Simulation summary

We ran GW (G0W0@PBE) on GaAl2N3 (P3m1) (-1% biaxial strain in the (0001) plane) and found that its calculated direct band gap is 4.473 eV. When GaAl2N3 (alloy, P63mc) is measured, the band gap is 4.87 eV (film, optical transmittance and reflectance).
When YScAlN3 (P3m1) is calculated with PBE+SOC, the reciprocal of the direction-averaged inverse hole effective mass is 0.429 m₀.
When NbSiAs (P4/nmm) (-3.6% biaxial (001) strain at constant perpendicular cell length) is calculated with LDA, the calculated energy band gap is 0.00 eV. Measurements on unstrained NbSiAs (PbFCl type, P4/nmm) find a band gap of 0 eV (a metal, no gap).
We ran PBE on B2 IrAl (Pm-3m) and found that its VRH Poisson's ratio is 0.328, its longitudinal wave speed cL in a polycrystal is 5.130 km/s, its transverse acoustic velocity vT in polycrystalline form is 2.595 km/s and its Debye temperature from elastic wave velocities is 361.8 K.
When InYNAs (P3m1) is calculated with r²SCAN, the enthalpy of formation is -0.92 eV/atom.
We ran PBE on rock-salt PbSe (Fm-3m) and found that its VRH Poisson's ratio is 0.256, its longitudinal wave speed cL in a polycrystal is 3.248 km/s, its transverse acoustic velocity vT in polycrystalline form is 1.861 km/s and its Debye temperature from elastic wave velocities is 198.2 K. In the lab, PbSe (Fm-3m) shows a Poisson's ratio of 0.29 (300 K, ultrasonic pulse-echo), a longitudinal speed of sound of 3.2 km/s (300 K, ultrasonic pulse-echo), a transverse speed of sound of 1750 m/s, or 1.75 km/s (300 K, ultrasonic pulse-echo) and a Debye temperature of 156 K (0 K).
We ran LDA on face-centered cubic Pt (P = 10 GPa) and found that its DOS near EF (about ±0.2 eV) is 1.649 states/eV per atom, its mean magnitude of the group velocity on the Fermi surface is 4.677 10⁵ m/s, its orientationally averaged unscreened plasma frequency is 9.337 eV and its orientationally averaged ρλ figure of merit is 3.322 10⁻¹⁶ Ω m². As measured, Pt (Fm-3m) at ambient pressure has a plasma energy of 6.6 eV (300 K, infrared Drude fit).
We ran PBEsol on OsB2 (P6_3/mmc) and found that its bulk modulus B is 345 GPa. Experimentally, OsB2 (Pmmn) has a bulk modulus of 365 GPa (X-ray diffraction under pressure).